Calculated properties

Te (P4/mmm) by LDA (VWN) → D(E) averaged from about 0.4 eV below to about 0.4 eV above EF 0.581 states/eV per atom
NiSc (Pm-3m), -3% biaxial strain in the (001) plane by r²SCAN → lowest optical phonon frequency at Γ (imaginary shown as negative) 212.0 cm^-1
MgZnSiGeO6 (R3), ε_[0001] = +0.5%, uniaxial by rigid-ion Morse (force field) → volume 9.5 Å3/atom
PdNiGeSi (P4mm) by GGA-PBEsol → lowest optical phonon frequency at Γ (imaginary shown as negative) 109.3 cm^-1
InAlP2 (P-4m2), +1.6% biaxial (001) strain at constant perpendicular cell length by PET-MAD-S 1.6 (machine-learned potential) → lowest optical phonon frequency at Γ (imaginary shown as negative) 107.8 cm^-1
Y3Si6N11 (P4bm) by MACE-MPA-0+D3(BJ) (machine-learned potential) → volume 11.8 Å3/atom
ZrGeO4 (Cmmm) by r²SCAN → conduction-band effective mass 0.40 mₑ
Dy2FeSn3 (P63/mmc) by GGA-PBE → lattice constant a 6.045 Å, unit-cell parameter c 8.783 Å
Fe2CoNi (P2/m), ε_[010] = -2%, uniaxial by EAM (force field) → elastic strain energy 1.837 meV per atom, σ (uniaxial, tension positive) -2.494 GPa
In2TeP (R-3m) by GGA-PBE → D(E) averaged from about 0.2 eV below to about 0.2 eV above EF 0.221 states/eV per atom, mean Fermi velocity ⟨vF⟩ 11.06 10⁵ m/s
SrMnS3 (P6_3mc) by HSE → largest atomic spin magnetic moment 3.384 μB
NbWReS6, 2D slab, in-plane uniaxial ε = -0.5%, ⊥ shortest lattice translation by GLLB-SC → computed energy band gap 1.86 eV
Sn3GeSe4 (Imma) by MACE-MPA-0 (machine-learned potential) → formation energy -0.37 eV atom⁻¹
scrutinyite-type SnO2 by GGA-PBEsol → computed energy band gap 1.21 eV; vs experiment: SnO2 (Pbcn): band gap 3.74 eV (film, optical transmission)
Ta5VN6 (P-62m) by SevenNet-l3i5 (machine-learned potential) → compression modulus 317 GPa
Li2TaPO6 (R-3) by GGA-PBE → second-order elastic constant C33 313.6 GPa, second-order elastic constant C44 149.9 GPa